Q: What does PBEsol give for NbCrN (P4/nmm) (+1.6% biaxial strain in the (100) plane)?
A: The cell volume per atom is 11.1 Å³/atom.
When unstrained NbCrN (P4/nmm) is measured, the volume is 11.36 Å³/atom (diffraction).

Task: estimate the PET-OMat-S (machine-learned potential) result for CoNi4Si10 (C2/m).
Answer: polycrystalline shear modulus in the Voigt-Reuss-Hill approximation 45.07 GPa, E_VRH 122.4 GPa, Poisson's ratio from the Hill-averaged bulk and shear moduli 0.358, polycrystalline P-wave velocity 6.496 km/s, shear sound speed (polycrystalline) 3.052 km/s and elastic-constant Debye temperature T_D 433.3 K

Task: estimate the MACE-MPA-0+D3(BJ) (machine-learned potential) result for HfTi2SnS8 (P3m1).
Answer: cell volume per atom 20.6 Å³/atom

Task: estimate the AM05 result for KNaPH (P3m1) (+3% strain along [11-20], no Poisson relaxation).
Answer: electron effective mass m* 0.26 m0

Q: What does SevenNet-0 (machine-learned potential) give for La2SbSe (R-3m)?
A: The energy relative to the P4/mmm ordering is -38.49 meV per atom.

Q: What does HSE06+D3(BJ) give for C6F4Br2 (P21/c) (remark: doubtful: it includes the strain energy of another functional's geometry)?
A: The formation energy per atom is -0.60 eV per atom.

Task: estimate the mBEEF result for Ni2CuAl3 (P3m1) (on the lattice of Ni2AgAl3).
Answer: mean density of states in a window of roughly ±0.2 eV centred on E_F 0.443 states/eV per atom

Task: estimate the PBEsol result for U2Co3Si (P63/mmc) (+1.2% biaxial strain parallel to (0001)).
Answer: magnetization M 0.12 μB per atom